DFT results

Task: estimate the r2SCAN, from the optical spectrum result for MgCu2Al [P3m1].
Answer: free-carrier plasma frequency ωp 5.68 eV

As measured, Ca2N (R-3m) has a plasma energy of 2.78 eV (Drude-Lorentz fit to reflectivity).
Q: What does r2SCAN, from the optical spectrum give for dicalcium nitride [R-3m]?
A: The free-carrier plasma frequency ωp is 2.82 eV.

Task: estimate the r2SCAN+rVV10 result for NbS2ICl [P-1].
Answer: static k value 6.7

Task: estimate the GW (G0W0@r2SCAN) result for stannous fluoride [P4/nmm] (start: r²SCAN).
Answer: computed Eg 5.09 eV